Simulation summary

Compound & Space group & System & Functional & Remark & Result & observed \\
\hline
In$_{5}$FeYb & P4/mmm & - & LAK & not the ground state; 4f moments left out & density of states within about 0.2 eV of the Fermi level 0.436 states/eV per atom; spin polarisation near the Fermi level -24.38 %; largest spin moment on one atom 2.995 μB & - \\
ZnBe$_{3}$S$_{3}$Te & Pm & - & GGA-PBEsol & - & calculated smallest direct gap 1.580 eV & - \\
orthorhombic CuSrO$_{2}$ & - & - & r²SCAN & - & density of states within about 0.2 eV of the Fermi level 0.169 states/eV per atom & - \\
C$_{4}$HN$_{5}$ & P2$_{1}$/c & - & PET-OMAD-S+D3(BJ) (machine-learned potential) & - & volume 12 Å³/atom & volume = 12.72 Å³/atom (200 K, diffraction) \\
BeCdHgSe3 & P3m1 & +1% biaxial strain in the (0001) plane & HSE & - & calculated band gap 1.2 eV & - \\
Co$_{3}$NiPt$_{2}$ & C2/m & - & rVV10 & - & net magnetic moment 1.1 μB/atom & - \\
Ga5N2P2Sb & I-4m2 & - & GGA-PBEsol & - & formation energy -0.1 eV/atom & - \\
calcium ferrite-type Ti$_{2}$NaO$_{4}$ & - & - & WC & - & volume 10 Å³/atom & volume = 10.51 Å³/atom (diffraction) \\
Mg$_{4}$CdZn$_{2}$STe$_{6}$ & Cm & - & GGA-PBEsol & - & mean electron effective mass 0.15 m_e & - \\
Ti$_{5}$Ta$_{2}$ & C2/m & - & SevenNet-0 (machine-learned potential) & without LO-TO splitting & highest zone-center phonon frequency 149 cm-1 & - \\
Au$_{3}$Na$_{2}$KAsP & Cm & Cm order & GGA-PBEsol & - & density 7.054 g/cm³; mean distance to the nearest neighbour 2.705 Å; lattice constant a 9.997 Å; lattice constant b 17.30 Å; lattice constant c 7.200 Å; β of the conventional cell 117.5 ° & - \\
Al$_{5}$GaSbAs$_{5}$ & Pmm2 & - & PET-OMAD-S (machine-learned potential) & - & elastic Debye temperature 335.9 K & - \\
Sn4BiAs2 & P1 & - & r²SCAN & doubtful: it includes the strain energy of another functional's geometry & formation energy 0.0 eV/atom & - \\
SnCu$_{2}$Te$_{3}$ & Imm2 & +1.5% biaxial strain in the (010) plane, other dimensions held & r2SCAN+SOC & - & density of states within about 0.2 eV of the Fermi level 0.106 states/eV per atom; energy relative to the unstrained cell 4.657 meV/atom; mean in-plane stress, positive in tension 1.654 GPa & - \\
LaAuPb & P63mc & +0.75% shear strain between [1-100] and [0001] & PBE0 & - & calculated band gap 0.0 eV & - \\
HgCu$_{2}$SiS$_{2}$TeSe & P1 & -1.5% biaxial strain in the (001) plane & HSE & - & longest distance from Te to its first shell of neighbours 2.731 Å; strain normal to the (001) plane 1.765 % & - \\
C$_{8}$H$_{18}$N$_{2}$Te$_{4}$ & C2/m & +1.5% biaxial strain in the (100) plane & r2SCAN+D3(BJ) & - & lattice constant a 15.66 Å; lattice constant b 7.591 Å; lattice constant c 7.524 Å; density 2.427 g/cm³; mean distance to the nearest neighbour 1.229 Å; shortest distance from H to its first shell of neighbours 1.054 Å & - \\
InAuNi & Imma & - & SevenNet-0 (machine-learned potential) & doubtful: it relaxed to a cell whose proportions differ from the given one's by over 8% & shear modulus (Hill average) 33.38 GPa; Young's modulus (Hill average) 90.12 GPa; Poisson's ratio (Hill average) 0.350; longitudinal speed of sound in a polycrystal 3.603 km/s; transverse speed of sound in a polycrystal 1.732 km/s; elastic Debye temperature 219.5 K & - \\
V$_{2}$HfSiC$_{4}$ & P3m1 & - & GGA-PBEsol & - & density of states within about 0.2 eV of the Fermi level 0.631 states/eV per atom & - \\
C8H14O4 & P1 & at 1.5 GPa & HSE06+D3(BJ) & - & calculated smallest direct gap 6.891 eV; hole mass (harmonic mean over directions) 2.590 m_e & - \\
WMo$_{3}$Zr$_{2}$O$_{16}$ & P1 & -0.5% biaxial strain in the (001) plane & r²SCAN & - & mean electron effective mass 1.81 m_e & - \\
Mg$_{2}$PbCl$_{6}$ & P$\bar{3}$1m & +3.38% shear strain between [1-100] and [11-20] & PET-OMAD-S (machine-learned potential) & - & energy relative to the unstrained cell 1.336 meV/atom; shear stress 0.513 GPa & - \\
CsGeBiI$_{6}$ & P312 & - & HSE & - & formation energy -0.8 eV/atom & - \\
SnSi$_{4}$O$_{9}$ & C2 & at 3 GPa & evGW0@r2SCAN & - & calculated band gap 5.5 eV & - \\